Computed values

ordered Ge0.25Si0.75 (R3m, #160) | DFT-PBEsol | cell volume per atom: 20.6 Å^3/atom
Sr2PtTeO6 (I4/m), -1.5% biaxial strain in the (100) plane | DFT-PBE | cell volume per atom: 13.7 Å^3/atom
breithauptite (nickel antimonide), ε_biax = +1.5% in the (0001) plane | DFT-PBE | cell volume per atom: 17.9 Å^3/atom [expt.: unstrained NiSb (P63/mmc): volume 17.28 Å³/atom (diffraction)]
SrTiO3 (P4mm) | rigid-ion Morse (force field) (remark: doubtful) | cell volume per atom: 12.1 Å^3/atom [expt.: SrTiO3 (Pm-3m): volume 11.91 Å³/atom (diffraction)]
HfTaSe4 (P2/m, #10), ε_biax = -1.2% in the (100) plane | PBE+D3(BJ) | cell volume per atom: 22.0 Å^3/atom
InN (F-43m) | DFT-PBE | cell volume per atom: 16.0 Å^3/atom [expt.: InN (P63mc): volume 15.39 Å³/atom (diffraction)]
ordered Sc0.6In0.4N (I4/mmm, #139), ε_biax = +0.5% in the (001) plane | PET-MAD-S 1.6 (machine-learned potential) | cell volume per atom: 11.9 Å^3/atom
ordered Na0.4Li0.6F (I4/mmm, #139), ε_biax = +1.5% in the (001) plane | DFT-PBEsol | cell volume per atom: 10.4 Å^3/atom